{"compound": "YLuO3", "space_group": "P3m1", "system": "ε_biax = +3.6% in the (0001) plane", "method": "DFT-PBE", "average volume per atom [Å³ per atom]": 13.6}
{"compound": "TiS2", "system": "sheet, on the lattice of ZrS2", "method": "DFT-r2SCAN", "remark": "without LO-TO splitting", "highest phonon wavenumber at q = 0 (without LO–TO splitting) [cm^-1]": 323}
{"compound": "RuCoAl2", "space_group": "P21", "system": "ε_biax = -1.5% in the (100) plane", "method": "PET-OMAD-S (machine-learned potential)", "E(ε) − E(0) [meV atom⁻¹]": 5.775, "avg. in-plane stress (+ = tension) [GPa]": -4.996}
{"compound": "TaWMo4P6", "space_group": "Pmm2", "system": "ε_biax = +0.8% in the (010) plane", "method": "DFT-PBEsol", "computed band gap [eV]": 0.00}
{"compound": "MgS", "space_group": "P63mc", "method": "DFT-PBEsol", "average volume per atom [Å³ per atom]": 22.5, "lab value": "MgS (Fm-3m): volume = 17.61 Å³/atom (diffraction)"}
{"compound": "Ba2Si", "space_group": "Fm-3m", "method": "BLYP+D3(BJ)", "conduction-band effective mass [mₑ]": 0.89}
{"compound": "Mg2BeZnTe4", "space_group": "R3m", "method": "MACE-MPA-0 (machine-learned potential)", "ΔEf [eV/atom]": -0.62}
{"compound": "Ga4TeSe3", "space_group": "P3m1", "system": "+1.2% [11-20] uniaxial strain", "method": "PBE+D3(BJ)", "conduction-band effective mass [mₑ]": 0.08}
{"compound": "Ta8Nb2Si5", "space_group": "C2/m", "method": "DFT-PBEsol", "average volume per atom [Å³ per atom]": 17.2}
{"compound": "CsSrI3", "space_group": "Pm-3m", "method": "DFT-PBEsol", "remark": "doubtful", "average volume per atom [Å³ per atom]": 50.7}
{"compound": "FeCoNi2", "space_group": "Pmma", "method": "DFT-r2SCAN", "density of states N(E) averaged over approximately EF ± 0.2 eV [states/eV per atom]": 0.563, "spin polarization ratio near the Fermi energy [%]": -56.85, "highest spin moment of any atom [μB]": 2.989}
{"compound": "Hf4AuCu", "space_group": "C2/m", "system": "ε_biax = -3% in the (001) plane, all other strains zero", "method": "DFT-PBEsol", "computed band gap [eV]": 0.00}
{"compound": "Hf4TiN5", "space_group": "C2/m", "system": "under +4.5% shear between [010] and [001]", "method": "DFT-PBEsol", "mean nearest-neighbour (NN) spacing [Å]": 2.170, "shortest Hf–X distance (X in the first shell) [Å]": 2.172, "longest Hf bond length in the first coordination shell [Å]": 2.283}
{"compound": "InCu7O4", "space_group": "C2/m", "method": "MACE-MPA-0 (machine-learned potential)", "average volume per atom [Å³ per atom]": 14.4}
{"compound": "TiPt", "space_group": "Pm-3m", "system": "keeping the HfPt lattice", "method": "DFT-PBEsol", "mean nearest-neighbour (NN) spacing [Å]": 2.854, "mean distance d_avg of the 8 nearest atoms from the Ti site [Å]": 2.854}
{"compound": "B1 YAs", "system": "-1.5% [001] uniaxial strain", "method": "DFT-PBEsol", "average volume per atom [Å³ per atom]": 23.4, "lab value": "unstrained YAs (Fm-3m): volume = 24.21 Å³/atom (diffraction)"}
{"compound": "Pb2ZrNbO6", "space_group": "P4/mmm", "system": "P = 8 GPa", "method": "DFT-PBEsol", "density of states N(E) averaged over approximately EF ± 0.2 eV [states/eV per atom]": 0.414}
{"compound": "Al2NP", "space_group": "P3m1", "system": "at 5 GPa", "method": "DFT (LDA)", "volume change [%]": -3.721}
{"compound": "PbGe7", "space_group": "P3m1", "system": "at 2 GPa", "method": "DFT-PBEsol", "average volume per atom [Å³ per atom]": 24.0}
{"compound": "Hf2CN", "space_group": "R-3m", "system": "+1.5% [0001] uniaxial strain", "method": "DFT-PBEsol", "mean transverse normal strain [%]": -0.336}
{"compound": "ScMg3", "space_group": "Pm-3m", "system": "on the lattice of ScIn3", "method": "DFT-PBE", "Poisson's ratio (Hill)": 0.330}
{"compound": "Sr2ZrGeO6", "space_group": "Fm-3m", "method": "DFT-PBEsol", "remark": "without LO-TO splitting", "highest phonon wavenumber at q = 0 (without LO–TO splitting) [cm^-1]": 826}
{"compound": "La2FeAlO6", "space_group": "P4/mmm", "method": "CHGNet 0.3.0 (machine-learned potential)", "C44 [GPa]": 81.12, "Poisson's ratio (Hill)": 0.299, "longitudinal sound speed in the polycrystalline material [km/s]": 6.557, "transverse sound velocity vt of the polycrystalline aggregate [km/s]": 3.510, "Debye temperature (elastic) [K]": 514.6}
{"compound": "Na4SeSO8", "space_group": "F222", "system": "-1.2% [100] uniaxial strain", "method": "DFT-r2SCAN", "conduction-band effective mass [mₑ]": 0.64}
{"compound": "MoSeTe", "system": "free-standing 2D crystal, biaxial in-plane strain ε = +1.2%", "method": "DFT-PBEsol", "EA [eV]": 3.95}
{"compound": "PdTe2", "space_group": "Pa-3", "method": "LDA (VWN)", "computed band gap [eV]": 0.00, "lab value": "PdTe2 (C6, P-3m1): band gap = 0 eV (a metal, no gap)"}
{"compound": "WMoP2I2", "space_group": "P-6m2", "system": "at 4 GPa", "method": "PBE+D3(BJ)", "lattice parameter a [Å]": 3.275, "lattice parameter c [Å]": 12.02, "theoretical density [g/cm³]": 8.858, "mean nearest-neighbour (NN) spacing [Å]": 2.595, "shortest Mo–X distance (X in the first shell) [Å]": 2.415, "longest Mo bond length in the first coordination shell [Å]": 2.415}
{"compound": "HfSnS2Se2", "system": "free-standing 2D crystal, uniaxially strained by +1% along a shortest lattice vector", "method": "DFT-PBEsol", "remark": "doubtful", "work function Φ [eV]": 5.88}
{"compound": "wurtzite AlN", "space_group": "P63mc", "system": "-0.75% biaxial strain in the (0001) plane", "method": "DFT-PBEsol", "computed minimum direct band gap [eV]": 4.229, "lab value": "unstrained AlN (wurtzite, P63mc): band gap = 5.9 eV (300 K)"}
{"compound": "B2 FeRh", "space_group": "Pm-3m", "method": "PBEsol+SOC", "magnetic moment [Bohr magnetons per atom]": 2.10, "lab value": "saturation moment per atom = 1.85 μB (CsCl-type, polycrystal, 52.0 at.% Rh; high-temperature ferromagnetic phase, extrapolated to 0 K, magnetization)"}
{"compound": "CoNi3Ge2Si2", "space_group": "Pm", "method": "DFT-PBE", "density of states N(E) averaged over approximately EF ± 0.2 eV [states/eV per atom]": 0.308}
{"compound": "WMoO6", "space_group": "P4cc", "method": "DFT (LDA)", "average volume per atom [Å³ per atom]": 12.7}